Experimentally, NbPO5 (P4/n) has a volume of 11.97 Å³/atom (diffraction). Within DFT (r2SCAN), NbPO5 (C2221) is found to have an atomic volume of 11.1 Å³/atom.
BeGe5Sb2 (P-4m2, no. 115) was studied in DFT (r2SCAN), where its atomic volume equals 24.1 Å³/atom.
Within r2SCAN+rVV10, ScHf3N5 (Cmcm, no. 63) is found to have an atomic volume of 11.7 Å³/atom.
Within DFT (r2SCAN), BaHfAl (Pnma) is found to have an atomic volume of 30.2 Å³/atom.
ZnMn2SiS5 (C2, no. 5) was studied in r2SCAN+rVV10, where its atomic volume equals 20.9 Å³/atom.
Sr3Nb2CS4 (P2/m, no. 10) was studied in DFT (r2SCAN), where its atomic volume equals 22.8 Å³/atom.
Within r2SCAN+U, LiFe3Pt2O9 (P63/mcm, no. 193) is found to have an atomic volume of 10.8 Å³/atom.
BaHfWO6 (P-1, no. 2) was studied in DFT (r2SCAN), where its atomic volume equals 14.9 Å³/atom.